[GLLB-SC] Na2MnGe2Se6 (space group I4/mcm), on the r2SCAN+rVV10 structure: computed band gap = 2.7 eV [observed: optical gap = 1.93 eV (an indirect gap, at an unstated temperature, by UV-vis-NIR spectroscopy)]
[HSE06] kesterite Cu2ZnGeSe4, on the r2SCAN structure: computed band gap = 1.1 eV [observed: band gap = 1.38 eV (powder, diffuse reflectance)]
[MS2] sillenite Bi12TiO20: computed band gap = 2.4 eV [observed: optical gap = 2.9 eV (sillenite, approximate absorption edge)]
[B3LYP] β-Ag8SnSe6 (remark: it relaxed far from the starting structure): computed band gap = 1.2 eV [observed: band gap = 0.8 eV (powder, optical absorption)]
[HSE06+D3] In6S7 (space group P21/m): computed band gap = 0.6 eV [observed: band gap = 0.64 eV (single crystal, electrical conductivity and Hall coefficient against temperature)]
[PBE0] BiCuOSe (space group P4/nmm): computed band gap = 1.8 eV [observed: band gap = 0.8 eV (tetragonal ZrCuSiAs type, powder, 300 K, UV-Vis diffuse reflectance)]
[PBEsol+DMFT at 600 K, paramagnetic] alabandite (MnS), on the r2SCAN structure: computed band gap = 2.8 eV
[r²SCAN0] ZrGeTe4 (space group Cmc21): computed band gap = 1.7 eV [observed: band gap = 0.5 eV (photoresponse onset)]
[HISS] ZnSb2O6 (space group P42/mnm), on the r2SCAN structure: computed band gap = 3.8 eV [observed: optical gap = 3.38 eV (the weak onset of a forbidden direct transition, at an unstated temperature, from a Tauc plot, on a single crystal)]
[HSE06] double perovskite Sr2YbNbO6: computed band gap = 4.9 eV
[HSE06+D3] Er2CdS4 (space group Fd-3m) (remark: 4f levels left out): computed band gap = 2.1 eV [observed: band gap = 1.8 eV (spinel)]
[optB88-vdW] rhombohedral Sb2Te3 (space group R-3m): computed band gap = 0.1 eV [observed: band gap = 0.3 eV (tetradymite, 298 K)]